Computed values

At the r²SCAN level, defect chalcopyrite manganese thiogallate shows a calculated bandgap energy of 2.0 eV. In the lab, it shows a band gap of 3.47 eV (single crystal, in the basal plane, spectroscopic ellipsometry).
At the PBEsol level, Ti2FeIr2PdAl2 (space group P-4m2) (under biaxial strain of -2% in the (001) plane) shows a calculated bandgap energy of 0.0 eV.
According to DD-RSH-CAM, CdZnGeSe4 (space group I-4) (+1.2% uniaxial strain along [100]) has a calculated bandgap energy of 2.1 eV.
According to r²SCAN, AgScGeO4 (space group I-4) (on the lattice of AgAlGeO4) has a calculated bandgap energy of 2.1 eV.
At the vdW-DF-C09 level, Zr4AgGa (space group I422) shows a calculated bandgap energy of 0.0 eV.
According to r²SCAN, InAlBP3 (space group Cm) (cell parameters taken from InAlBAs3) has a calculated bandgap energy of 1.0 eV.
At the r2SCAN+SOC level, ordered Ga0.4Al0.6As (space group I-4m2) shows a calculated bandgap energy of 1.6 eV.
According to HSE03, MgAgInTe3 (space group Cm) (cell parameters taken from MgAgGaTe3) has a calculated bandgap energy of 1.2 eV.
At the HSEsol level, CaIn3 (space group Pm-3m) shows a calculated bandgap energy of 0.0 eV.
According to HSE06, MgZn2O3 (space group I-4m2) (external pressure of 2 GPa) has a calculated bandgap energy of 3.1 eV. When MgZn2O3 (alloy, P63mc) is measured, the band gap is 3.99 eV (film, optical transmission).
At the OFR2 level, ordered Sn0.4Si0.4Ge0.2 (space group R3m) (ε_[0001] = -2.4%, uniaxial) shows a calculated bandgap energy of 0.0 eV.
At the HSE06 level, In3Al3Sb2As4 (space group P3m1) shows a calculated bandgap energy of 0.8 eV.
At the HSE06 level, ordered Ga0.25Sc0.25In0.5N (space group Cm) (under biaxial strain of +1% in the (100) plane) shows a calculated bandgap energy of 2.1 eV.
At the HSE06 level, defect chalcopyrite CdGa2Se4 (space group I-4) (on the lattice of MnGa2Se4) shows a calculated bandgap energy of 2.4 eV. In experiments on unstrained CdGa2Se4 (defect chalcopyrite, I-4), the band gap is 2.43 eV (298 K).
At the HSE06 level, CsLiO (space group P4/nmm) shows a calculated bandgap energy of 2.9 eV.
At the WC+SOC level, LaPt2Ga (space group R-3m) shows a calculated bandgap energy of 0.0 eV.